First-principles data

When Cu3 Nb1 S3 Se1 (space group R3m) is calculated with PET-OMat-S (machine-learned potential) (remark: without LO-TO splitting), the top zone-centre optical mode is 412 cm^-1.

When Cl6 Fr2 K1 Sc1 (space group Fm-3m) is calculated with DFT (PBEsol), the median photon energy of the optical transitions is 9.252 eV, the ν_H is 0.303, the speed of sound (longitudinal, polycrystalline) is 2.852 km s⁻¹, the transverse acoustic velocity v_T in polycrystalline form is 1.515 km s⁻¹ and the Debye characteristic temperature from elastic data is 158.7 K.

Measurements on unstrained Ni3 Sn1 (P63/mmc) find a volume of 12.89 Å³/atom (diffraction). When Ni3 Sn1 (space group P63/mmc) (ε_[11-20] = +3%, uniaxial) is calculated with PET-MAD-S 1.6 (machine-learned potential), the volume per atom is 12.7 Å3/atom.

We ran MACE-MPA-0 (machine-learned potential) on MoMn2AlB4 (space group Pmmm) and found that its lowest optical-branch frequency at the BZ center (negative for an imaginary mode) is 138.5 cm^-1.

We ran HISS on S8 Sn1 V2 W1 (space group P2/m) and found that its maximum spin magnetic moment on a single atom is 1.888 μB.

When cyclodecasulfur (S) is calculated with SOGGA, the electron effective mass is 0.67 m₀.

When Mg1 Se3 Sn1 Zn1 (space group P3m1) is calculated with PET-OMat-S (machine-learned potential) (remark: without LO-TO splitting), the top zone-centre optical mode is 241 cm^-1.

We ran MACE-MPA-0 (machine-learned potential) on Sn5Ge10Pb (space group P3m1) (remark: without LO-TO splitting) and found that its top zone-centre optical mode is 239 cm^-1.

When Pd5 Ti3 (space group P4/mmm) (ε_[100] = -2.4%, uniaxial) is calculated with AM05, the mean density of states in a window of roughly ±0.2 eV centred on E_F is 0.752 states/eV per atom.

We ran HSE06 hybrid DFT on Pd1 Sr5 (space group P4/mmm) (remark: without LO-TO splitting) and found that its top zone-centre optical mode is 130 cm^-1.

We ran HSE12 on Tl2Ni3Se4 (space group Fmmm) (+3.6% shear strain between [010] and [100]) and found that its calculated lowest direct bandgap is 1.387 eV.

When Mg3Cd3S4Se2 (space group P3m1) (-1.5% biaxial strain in the (0001) plane) is calculated with GLLB-SC, the electron effective mass is 0.23 m₀.